Benchmark for Ho2Sb5 (P21/m)

Volume. Calculations give 27.75 Å³/atom with r2SCAN+rVV10. In the lab it is 27.37 Å³/atom (diffraction).